Calculated properties

At the optB86b-vdW level, khatyrkite (Al$_2$Cu) (+3% (001) biaxial strain, out-of-plane dimension fixed) (remark: doubtful: the k-mesh, or the interpolation on it, may be too coarse) shows a DOS near E$_F$ (about ±0.2 eV) of 0.335 states/eV per atom.
According to r2SCAN, MgZrBi$_2$ (R-3m) (-0.5% uniaxial strain parallel to [0001]) has a DOS near E$_F$ (about ±0.2 eV) of 0.330 states/eV per atom and a mean Fermi speed of 5.339 10⁵ m/s.
According to r2SCAN, WMoN$_2$ (P3m1) (-4.5% (0001) biaxial strain) has a DOS near E$_F$ (about ±0.2 eV) of 0.610 states/eV per atom.
According to PBEsol, manganese dioxide (Pnnm) (+2% uniaxial strain parallel to [001]) has a DOS near E$_F$ (about ±0.2 eV) of 0.207 states/eV per atom, a largest on-site spin moment of 2.465 Bohr magnetons, a strain energy of 3.727 meV atom⁻¹ and an axial stress under uniaxial loading (tensile positive) of 7.134 GPa. In the lab, unstrained MnO2 (rutile, P42/mnm) shows an ordered moment of 2.34 μB (for Mn, neutron scattering).
According to SCAN, Al$_2$TeS (Fmmm) has a DOS near E$_F$ (about ±0.2 eV) of 0.108 states/eV per atom.
At the PBE+D3 level, Sr$_2$Cu$_3$O$_5$ (Immm) (-3% (100) biaxial strain, out-of-plane dimension fixed) shows a DOS near E$_F$ (about ±0.2 eV) of 0.328 states/eV per atom.
At the PBEsol level, V$_2$RuFe (P4/mmm) (+1.6% (100) biaxial strain, out-of-plane dimension fixed) shows a DOS near E$_F$ (about ±0.2 eV) of 1.221 states/eV per atom, a spin polarization near the Fermi level of 43.11 %, a largest on-site spin moment of 1.396 Bohr magnetons, a strain energy of 9.950 meV atom⁻¹ and an average in-plane stress (tensile positive) of 8.180 GPa.
At the PBE level, manganese telluride (P6$_3$/mmc) (strained +4.5% in shear between [11-20] and [0001]) (remark: doubtful) shows a DOS near E$_F$ (about ±0.2 eV) of 0.211 states/eV per atom.
According to LDA, LaHg$_2$ (P6/mmm) has a DOS near E$_F$ (about ±0.2 eV) of 0.762 states/eV per atom and a mean Fermi speed of 5.070 10⁵ m/s.
According to PBE+D3(BJ), TaTiSe$_4$ (P-6m2) has a DOS near E$_F$ (about ±0.2 eV) of 0.651 states/eV per atom, a VRH shear modulus G of 34.06 GPa, a modulus of elasticity (Hill average) of 83.40 GPa, an elastic constant C$_{11}$ of 151.3 GPa, an elastic constant C$_{12}$ of 47.87 GPa and an elastic constant C$_{13}$ of 12.03 GPa.
At the r2SCAN+SOC level, ZrNbSe$_2$Te$_2$ (P2/m) shows a DOS near E$_F$ (about ±0.2 eV) of 0.532 states/eV per atom.
At the PBE level, HfMoS$_5$ (I4mm) (lattice parameters set to VMoS$_5$ values) shows a DOS near E$_F$ (about ±0.2 eV) of 0.479 states/eV per atom.
According to PBE, LiPt$_6$Pd (P4/mmm) has a DOS near E$_F$ (about ±0.2 eV) of 1.076 states/eV per atom.
According to r2SCAN, Eu$_2$GaAl$_3$ (R-3m) (-2.25% (0001) biaxial strain) (remark: doubtful) has a DOS near E$_F$ (about ±0.2 eV) of 1.040 states/eV per atom and a spin polarization near the Fermi level of 63.49 %.
At the WC level, CoAgAl$_2$ (P4/mmm) (-3% (001) biaxial strain) shows a DOS near E$_F$ (about ±0.2 eV) of 0.380 states/eV per atom, a spin polarization near the Fermi level of 25.74 % and a largest on-site spin moment of 0.399 Bohr magnetons.
According to PBEsol, bcc iron (+4.5% (111) biaxial strain) has a DOS near E$_F$ (about ±0.2 eV) of 0.906 states/eV per atom, a mean Fermi speed of 4.035 10⁵ m/s, a largest on-site spin moment of 2.238 Bohr magnetons and an average in-plane stress (tensile positive) of 15.73 GPa. Experiment gives unstrained Fe (bcc, Im-3m) an ordered moment of 2.2 μB (for Fe, 0 K, neutron diffraction).
At the PBE+U level, hexagonal magnesium diboride shows a DOS near E$_F$ (about ±0.2 eV) of 0.235 states/eV per atom and a mean Fermi speed of 8.340 10⁵ m/s.
At the LDA level, IrCo3Si4 (Pm) (on the lattice of IrPd3Si4) shows a DOS near E$_F$ (about ±0.2 eV) of 0.819 states/eV per atom and a largest on-site spin moment of 0.001 Bohr magnetons.
At the r2SCAN level, RuCuAl4 (I422) shows a DOS near E$_F$ (about ±0.2 eV) of 0.479 states/eV per atom.
According to vdW-DF-C09, Ge$_2$SbGaTe$_5$ (P3m1) (+1% (0001) biaxial strain) has a DOS near E$_F$ (about ±0.2 eV) of 0.254 states/eV per atom.
At the SCAN level, HfTa2Si6 (C222) shows a DOS near E$_F$ (about ±0.2 eV) of 0.203 states/eV per atom.
According to PBEsol, LiRhAl$_2$ (Fm-3m) (+2% (001) biaxial strain) has a DOS near E$_F$ (about ±0.2 eV) of 0.371 states/eV per atom, a mean Fermi speed of 8.051 10⁵ m/s, a strain energy of 4.175 meV atom⁻¹ and an average in-plane stress (tensile positive) of 2.711 GPa.
At the PBEsol level, Ti$_2$AlN MAX phase (+1% (10-10) biaxial strain, out-of-plane dimension fixed) shows a DOS near E$_F$ (about ±0.2 eV) of 0.473 states/eV per atom, a strain energy of 3.244 meV atom⁻¹ and an average in-plane stress (tensile positive) of 3.900 GPa.
According to PBEsol+D3(BJ), LiGa (Fd-3m) has a DOS near E$_F$ (about ±0.2 eV) of 0.162 states/eV per atom and a mean Fermi speed of 4.966 10⁵ m/s.
At the r2SCAN+rVV10 level, a 2D sheet of TaMo$_3$Se$_8$ shows a DOS near E$_F$ (about ±0.2 eV) of 0.357 states/eV per atom.
At the PBEsol level, MoWO$_5$ (I4mm) shows a DOS near E$_F$ (about ±0.2 eV) of 0.391 states/eV per atom.
At the PBE level, Co$_4$HfZrSi$_4$ (Cmmm) (+3% (001) biaxial strain) shows a DOS near E$_F$ (about ±0.2 eV) of 0.521 states/eV per atom.
According to PBEsol, CoNiGeSi (Pm) (strained +4.5% in shear between [001] and [010]) has a DOS near E$_F$ (about ±0.2 eV) of 0.381 states/eV per atom, a strain energy of 8.099 meV atom⁻¹ and a τ of 4.698 GPa.
At the PBEsol level, CuIn (R-3m) (lattice parameters set to AuIn values) shows a DOS near E$_F$ (about ±0.2 eV) of 0.428 states/eV per atom and a mean Fermi speed of 11.55 10⁵ m/s.
According to r2SCAN, IrPt$_2$NiAl$_4$ (Pmm2) has a DOS near E$_F$ (about ±0.2 eV) of 0.334 states/eV per atom.
According to revTPSS, NbZrCN (R3m) has a DOS near E$_F$ (about ±0.2 eV) of 0.333 states/eV per atom and a mean Fermi speed of 6.624 10⁵ m/s.
At the PBE level, rock-salt YS (Fm-3m) shows a DOS near E$_F$ (about ±0.2 eV) of 0.460 states/eV per atom, a mean Fermi speed of 8.636 10⁵ m/s, an intraband plasma frequency ω$_p$ (isotropic average) of 6.718 eV and a ⟨ρλ⟩ (orientational average) of 10.10 10⁻¹⁶ Ω m².